{"compound": "TaSeS", "system": "two-dimensional crystal", "method": "PET-OMAD-S (machine-learned potential)", "average in-plane Young's modulus of the sheet [N/m]": 76.33}
{"compound": "HfZr₂TiS₈", "space_group": "No. 115", "method": "DFT (r2SCAN)", "remark": "doubtful: it includes the strain energy of another functional's geometry", "ΔE_f [eV atom⁻¹]": -1.44}
{"compound": "Sc₃AlGaN₅", "space_group": "No. 44", "system": "(010) in-plane biaxial strain of +2.25%", "method": "DFT (PBE)", "remark": "doubtful", "ε_∞ (isotropic average)": 9.166, "mean long-wavelength refractive index": 3.028}
{"compound": "TiSiC₂", "space_group": "No. 160", "system": "+3.6% [0001] uniaxial strain", "method": "DFT-LDA", "elastic strain energy [meV per atom]": 15.47, "uniaxial stress (tension positive) [GPa]": 12.17}
{"compound": "InGaAlAs₃", "space_group": "No. 156", "method": "DFT (PBE)", "remark": "doubtful", "Hill-averaged shear modulus G_H [GPa]": 31.43, "Hill Young's modulus E_H [GPa]": 79.26, "C11 [GPa]": 100.3, "C12 [GPa]": 38.94, "C13 [GPa]": 26.27, "C33 [GPa]": 114.0}
{"compound": "InScBN₃", "space_group": "No. 8", "method": "PET-OMAD-S+D3(BJ) (machine-learned potential)", "ΔE_f [eV atom⁻¹]": -0.73}
{"compound": "MnSe", "space_group": "P63/mmc", "system": "+1% uniaxial strain along [0001]", "expt.": "unstrained MnSe (P63mc): volume 24.70 Å³/atom (diffraction)", "method": "PET-OMat-S (machine-learned potential)", "volume [Å³ per atom]": 19.3}
{"compound": "TiWRu₂", "space_group": "No. 123", "system": "(001) in-plane biaxial strain of -3%", "method": "DFT (PBEsol)", "density of states within about 0.2 eV of the Fermi energy [states/eV per atom]": 0.682, "average Fermi velocity [10⁵ m/s]": 5.007}
{"compound": "W₃TaS₂Se₆", "space_group": "No. 6", "method": "PBE+D3(BJ)", "density of states within about 0.4 eV of the Fermi energy [states/eV per atom]": 0.242}
{"compound": "Zr₃TiO₈", "space_group": "No. 38", "method": "DFT (r2SCAN)", "volume [Å³ per atom]": 11.0}
{"compound": "Ca₃Ga", "space_group": "No. 225", "method": "DFT (PBEsol)", "density of states within about 0.2 eV of the Fermi energy [states/eV per atom]": 0.716, "average Fermi velocity [10⁵ m/s]": 3.763}
{"compound": "B1 NaI", "system": "(110) in-plane biaxial strain of +1.6%", "expt.": "unstrained NaI (Fm-3m): volume 33.90 Å³/atom (diffraction)", "method": "PW91", "volume [Å³ per atom]": 35.4}